* In3As2P (P3m1, #156): HSE computed band gap 0.71 eV [experimental value: In3As2P (alloy, F-43m): band gap = 0.7 eV (0 K, transmission edge and photoluminescence)]
* intermetallic Cr6CoCu (P-6m2, #187), on the lattice of V6CoCu: GGA-PBE computed band gap 0.00 eV
* V2CoIrSi8 (vanadium cobalt iridium silicide) (R3m, #160): GGA-PBEsol computed band gap 0.00 eV
* ordered In0.5Ga0.25Al0.25N (P3m1, #156): PBE0@PBE computed band gap 1.94 eV